We ran HISS on cubic Fe2Rh (Fd-3m) (remark: doubtful) and found that its cell volume per atom is 13 A^3/atom.
In experiments on unstrained CsPbBr3 (Pnma), the volume is 39.83 Å³/atom (diffraction). We ran DFT-PBEsol on CsPbBr3 (R-3c) (+1.5% biaxial strain in the (0001) plane) and found that its cell volume per atom is 40 A^3/atom.
We ran LDA+U on NiO2 (R-3m) and found that its cell volume per atom is 9 A^3/atom.
When tetragonal Hf6ZrTiRh4 (I4mm) is calculated with hybrid DFT (HSE06), the cell volume per atom is 18 A^3/atom.
When antiperovskite Mg3NSb (+1.6% biaxial strain in the (001) plane) is calculated with vdW-DF-cx, the cell volume per atom is 17 A^3/atom.
When Cu2HgGeS2Te2 (C2) is calculated with HISS, the cell volume per atom is 24 A^3/atom.
In the lab, TaS2 (Fmm2) shows a volume of 35.06 Å³/atom (diffraction). When monoclinic tantalum disulfide (TaS2) (Cm) is calculated with DFT (LDA), the cell volume per atom is 18 A^3/atom.
We ran DFT-PBEsol on Cd2Hg2ZnS5 (I-4m2) (-1% biaxial strain in the (001) plane) and found that its cell volume per atom is 24 A^3/atom.
We ran PET-MAD-S 1.6 (machine-learned potential) on LiNbO3-type zinc metatitanate (+0.8% uniaxial strain along [1-100]) and found that its cell volume per atom is 10 A^3/atom.
When Sb4AlNAs4 (I-4) (+1% uniaxial strain along [110]) is calculated with DFT-PBEsol, the cell volume per atom is 24 A^3/atom.
Experiment gives VRu (Pm-3m) a volume of 13.37 Å³/atom (diffraction). When B2 VRu (Pm-3m) is calculated with WC, the cell volume per atom is 13 A^3/atom.
When monoclinic Ga2SeS (P2/m) is calculated with hybrid DFT (HSE06), the cell volume per atom is 25 A^3/atom.